Simulation summary

FeNi in R-3m was studied in rVV10, where its DOS within ~0.2 eV of E_F equals 0.943 states/eV per atom, its mean Fermi velocity ⟨v_F⟩ equals 3.339 10⁵ m/s, its DOS spin polarization near E_F equals -57.97 % and its max. atomic spin moment m_s equals 2.500 Bohr magnetons. Experimentally, FeNi (alloy, Fm-3m) has an ordered moment of 2.6 μB (for Fe, neutron diffuse scattering).
2H-TaSe2 in P63/mmc was studied in r2SCAN+D3(BJ), where its DOS within ~0.2 eV of E_F equals 0.765 states/eV per atom and its total energy with respect to the R3m structure equals 2.48 meV per atom.
copper (Cu) in Fm-3m was studied in GGA-PBE, where its DOS within ~0.2 eV of E_F equals 0.298 states/eV per atom and its mean Fermi velocity ⟨v_F⟩ equals 10.91 10⁵ m/s.
Within revPBE, Mo7Ti in C2/m (uniaxial strain ε = -3% along [001]) is found to have a DOS within ~0.2 eV of E_F of 0.515 states/eV per atom.
Within GGA-PBEsol, IrCuAl in Fmmm (on the lattice of CoCuAl) is found to have a DOS within ~0.2 eV of E_F of 0.534 states/eV per atom.
Within r²SCAN, SnSi2 in P6/mmm is found to have a DOS within ~0.2 eV of E_F of 0.513 states/eV per atom, a mean Fermi velocity ⟨v_F⟩ of 10.36 10⁵ m/s and a total energy with respect to the I41/amd structure of 202.4 meV per atom.
HfWN2 in P-6m2 was studied in SCAN, where its DOS within ~0.2 eV of E_F equals 0.132 states/eV per atom.
MoTaSe2Te2 in P3m1 (ε_biax = +2.4% in the (0001) plane) was studied in TPSS, where its DOS within ~0.2 eV of E_F equals 0.520 states/eV per atom.